Simulation summary

formula & space group & case & method & remark & volume [Å³/atom] & experiment \\
\hline
AgBaZn2 & R3m & - & PBEsol & - & 25 & - \\
MgSe2Sn & R-3m & P = 2 GPa & SevenNet-0 (machine-learned potential) & - & 24 & - \\
ordered In0.25Al0.75P0.25As0.75 & Pmm2 & - & r²SCAN & - & 24 & - \\
ErIr4Mn & F-43m & - & PET-OMat-S (machine-learned potential) & not the ground state & 17 & - \\
vaesite (nickel disulfide) & - & - & PET-OMAD-S (machine-learned potential) & - & 14 & volume = 15.24 Å³/atom (135 K, diffraction) \\
HfS2 & Pca21 & - & HSE06 & - & 20 & - \\
Cs2PoBrCl5 & I4mm & +3% biaxial strain in the (100) plane & LDA & - & 32 & - \\
InN2Ti4Zn & P-6m2 & - & SevenNet-0 (machine-learned potential) & - & 14 & - \\
chalcopyrite silver thiogallate & I-42d & -1.5% equibiaxial strain in (001) & MACE-MPA-0 (machine-learned potential) & - & 22 & unstrained AgGaS2 (I-42d): volume = 21.30 Å³/atom (diffraction) \\
Cd2PbSSeTe & I4mm & - & revTPSS & - & 26 & - \\
CuRh3 & P4/mmm & - & MACE-MPA-0 (machine-learned potential) & - & 14 & - \\
Al2IrRu2Ti & Cmmm & - & r2SCAN+SOC & - & 14 & - \\